AlCl3 (C2/m); PBE+D3; average volume per atom 22 Å3/atom; vs experiment: volume 22.09 Å³/atom (diffraction)
LaIn3 (Pm-3m); rVV10; average volume per atom 28 Å3/atom
orthorhombic perovskite CaO3Zr; MS2; average volume per atom 13 Å3/atom; vs experiment: volume 12.87 Å³/atom (diffraction)
Zn2PN3 (Cmc21); r²SCAN0; average volume per atom 10 Å3/atom
monoclinic WO3 (P21/c); r2SCAN; average volume per atom 13 Å3/atom; vs experiment: volume 13.22 Å³/atom (diffraction)
Br2Mn (P-3m1); PBE; average volume per atom 31 Å3/atom
NiO4S (Cmcm); PBEsol; average volume per atom 10 Å3/atom; vs experiment: volume 10.68 Å³/atom (diffraction)
YCrO4 (I41/amd); r2SCAN; average volume per atom 13 Å3/atom; vs experiment: volume 13.17 Å³/atom (diffraction)
NaCl-type NNd; optB86b-vdW; average volume per atom 17 Å3/atom; vs experiment: volume 16.58 Å³/atom (diffraction)
zircon-type O4PTm; BEEF-vdW; average volume per atom 12 Å3/atom; vs experiment: volume 11.62 Å³/atom (diffraction)
orthorhombic CV2; RPBE; average volume per atom 11 Å3/atom; vs experiment: volume 10.99 Å³/atom (diffraction)
epsilon-Cu3Sn (Cmcm); r²SCAN+rVV10; average volume per atom 14 Å3/atom; vs experiment: volume 14.29 Å³/atom (293 K, diffraction)
inverse spinel Fe2O4Ti (Imma); AM05; average volume per atom 10 Å3/atom; vs experiment: Fe2O4Ti (Fd-3m): volume 11.14 Å³/atom (diffraction)
Fe2As (P4/nmm); BLYP; average volume per atom 15 Å3/atom; vs experiment: volume 13.10 Å³/atom (diffraction)
phenacite-type Ge3N4; PET-MAD (a learned potential that was trained on r²SCAN), at its own relaxed structure and not DFT's; average volume per atom 12 Å3/atom
Cs2MgSe8Sn3 (P2_12_12_1); vdW-DF2; average volume per atom 37 Å3/atom; vs experiment: volume 33.29 Å³/atom (293 K, diffraction)